First-principles data

At the r²SCAN level, Cu5Pd (P-62m) shows a ρ of 9.692 g/cm^3, an average distance from each atom to its closest neighbor of 2.557 Å, a cell parameter a of 4.466 Å, a unit-cell parameter c of 4.206 Å and an avg. NN distance at the Pd site (12 neighbors) of 2.590 Å.
At the GGA-PBEsol level, Ni2MgO4 (Cmcm) shows an average volume per atom of 9 A^3/atom.
At the HSE06+BSE level, FrKLuAgCl6 (F-43m) (remark: doubtful) shows a binding energy of the lowest Q = 0 exciton of 1.883 eV.
According to GGA-PBEsol, IrMn5 (Amm2) has a density of states within about 0.2 eV of the Fermi energy of 1.157 states/eV per atom.
At the GGA-PBEsol level, TlBiS2 (R3m) shows a bulk modulus of 43 GPa. Experiment gives TlBiS2 (R-3m) a bulk modulus of 37.65 GPa (powder, equation of state under pressure).
According to HSE, Hf7TaN4 (P3m1) (-1.6% (0001) biaxial strain) has a density of states within about 0.4 eV of the Fermi energy of 0.428 states/eV per atom, a strain energy per atom of 11.20 meV/atom and a mean in-plane stress σ∥ (positive = tensile) of -7.485 GPa.
According to rev-vdW-DF2, SnHf2S4Se2 (P3m1) (under an applied pressure of 2 GPa) has a calculated bandgap of 0.4 eV.
According to GGA-PBEsol, V3Nb3Ge2Si (P-62m) (at 5 GPa) has an average volume per atom of 15 A^3/atom.
At the MACE-MPA-0 (machine-learned potential) level, MoCo2NiSi5 (Cm) (+0.5% uniaxial strain along [001]) shows a strain energy per atom of 0.158 meV/atom and a σ_uniaxial (tensile > 0) of 0.744 GPa.
According to GGA-PBEsol, Mo5MgSe8 (F-43m) has an average volume per atom of 21 A^3/atom.
At the GGA-PBEsol level, AlRhNbLi (F-43m) (remark: doubtful: the gap is so narrow that the bands may be crossed or inverted) shows a calculated minimum vertical band gap of 0.715 eV.
At the MACE-MPA-0 (machine-learned potential) level, Mo2VO8 (P-3m1) (remark: doubtful: it relaxed to a cell whose proportions differ from the given one's by over 8%; without LO-TO splitting) shows a highest-frequency Γ mode without LO–TO splitting of 964 cm⁻¹.
At the LDA level, GaBN2 (P-4m2) shows an electron band mass of 0.45 m0.
According to GGA-PBEsol, CuLaSe2 (P63/mmc) has a photon energy at which the absorption coefficient reaches 10 μm⁻¹ of 2.419 eV, an optical reflectance for 589 nm light of 26.72 %, a real refractive index (589 nm) of 3.132, a k at 589 nm of 0.149, a real refractive index (193 nm) of 1.401 and a k at 193 nm of 1.733.
According to WC, pentacopper silicide (P-62m) has a calculated bandgap of 0.0 eV.
According to HSE, Al4SiC4 (P63mc) has a cell parameter a of 3.269 Å, a unit-cell parameter c of 21.67 Å, a ρ of 3.047 g/cm^3, an average distance from each atom to its closest neighbor of 1.934 Å, a shortest Al–X distance (X in the first shell) of 1.907 Å and a maximum distance from Al to its first-shell neighbors of 2.142 Å. Measurements on Al4SiC4 (P63mc) find a = 3.277, c = 21.676 Å (8H, X-ray diffraction) and a density of 3.03 g/cm³ (hexagonal).